Calculations on trigonal ScGe2GaSe5 (P3m1) with LDA yield an average volume per atom of 21.3 A^3/atom. When unstrained PbSe (Fm-3m) is measured, the volume is 28.67 Å³/atom (298 K, diffraction). Calculations on rock-salt PbSe (Fm-3m) (+1.6% biaxial strain in the (001) plane) with r²SCAN yield an average volume per atom of 30.3 A^3/atom. With r²SCAN, we obtain for cubic GeSiO3 (Pm-3m) an isotropic Poisson ratio (VRH) of 0.256, an isotropic aggregate VP of 8.997 km s⁻¹, an aggregate shear-wave velocity VS of 5.153 km s⁻¹ and a Debye temperature from elastic constants of 814.6 K. Calculations on trigonal TaSi3C4 (P3m1) (+0.8% strain applied along the [11-20] axis) with GFN1-xTB (tight binding) yield a theoretical energy band gap of 0.00 eV.